Lattice constant c, by material and method

Ta4AlC3 (P63/mmc)
- calculated, PBE0: 24.09 Å
- calculated, HSE06 hybrid DFT: 24.12 Å
- calculated, B3LYP: 24.22 Å
- calculated, DFT-LDA: 23.89 Å
- calculated, DFT (PBEsol): 24.07 Å
- calculated, r²SCAN+D3: 24.07 Å
- calculated, r²SCANh: 24.11 Å
- calculated, BEEF-vdW: 24.26 Å
- experiment: 23.7 Å (β (413 MAX phase))
- experiment: 24.1 Å (α, 413 MAX phase)
- experiment: 23.71 Å (β, 413 MAX phase)
- experiment: 24.111 Å (293 K, diffraction)

ThSiO4 (I41/amd)
- calculated, r2SCAN meta-GGA: 6.328 Å
- experiment: 6.319 Å (thorite, X-ray diffraction)

CsICl2 (R-3m)
- calculated, r2SCAN meta-GGA: 12.44 Å
- calculated, DFT (PBEsol): 12.32 Å
- calculated, DFT-LDA: 12.01 Å
- experiment: 12.212 Å (diffraction)
- experiment: 12.21 Å (F5_1)
- experiment: 12.216 Å (CsCl2I type, 299 K)

K2PdBr4 (P4/mmm)
- calculated, r2SCAN meta-GGA: 4.294 Å
- calculated, DFT (PBEsol): 4.299 Å
- calculated, DFT (PBE): 4.431 Å
- experiment: 4.309 Å (X-ray diffraction)
- experiment: 4.293 Å

hexagonal K3Bi (P63/mmc)
- calculated, r2SCAN meta-GGA: 10.95 Å
- calculated, HSE06 hybrid DFT: 10.99 Å
- calculated, DFT (PBEsol): 10.88 Å
- calculated, DFT (PBE): 11.06 Å
- experiment: 10.933 Å (LT, Na3As type, phase stable below 673 K)
- experiment: 10.955 Å (hexagonal)
- experiment: 10.93 Å (Na3As type)

RbLiS (P4/nmm)
- calculated, DFT (PBEsol): 7.194 Å
- calculated, HSE06 hybrid DFT: 7.287 Å
- calculated, r2SCAN meta-GGA: 7.247 Å
- experiment: 7.236 Å (anti-PbFCl)
- experiment: 7.255 Å (X-ray diffraction)

NaLaSe2 (R-3m)
- calculated, HSE06 hybrid DFT: 20.84 Å
- calculated, DFT (PBEsol): 20.47 Å
- calculated, r2SCAN meta-GGA: 20.74 Å
- experiment: 20.79 Å (α-NaFeO2 type, hexagonal axes)
- experiment: 20.808 Å (powder X-ray diffraction)

α-GaAsO4 (P3121)
- calculated, DFT (PBE): 11.66 Å
- experiment: 11.366 Å (293 K, diffraction)
- experiment: 11.375 Å (173 K, diffraction)